RbBeNbO4 (P21) by r²SCAN → static ε_r 8.3
RbTlI4 (I4mm) by r²SCAN → static ε_r 15.9
ScTeCl (C2/m) by r²SCAN+rVV10 → static ε_r 13.0
stibioclaudetite (SbAsO3) (P21/c) by HSE06+D3 → static ε_r 12.7
BaZrGe3O9 (P-6c2) by r²SCAN → static ε_r 10.4; vs experiment: static permittivity 9.45 (polycrystal, microwave resonance)
LiNbRhIn (F-43m) by r²SCAN → static ε_r 39.0
KHg(CN)2I (Cmcm) by r²SCAN+rVV10 → static ε_r 12.1
AcTaO4 (Cmc21) by r²SCAN → static ε_r 67.4
CsCl-type thallium(I) bromide (Pm-3m) by r²SCAN+rVV10 → static ε_r 37.0; vs experiment: static permittivity 30.3 (298 K, at 1 kHz-10 MHz)
CsLaCdTe3 (Cmcm) by r²SCAN+rVV10 → static ε_r 10.8
Cs3SrCl5 (Cm) by GGA-PBEsol → static ε_r 10.2
NaSrSb (Pnma) by r²SCAN+rVV10 → static ε_r 14.8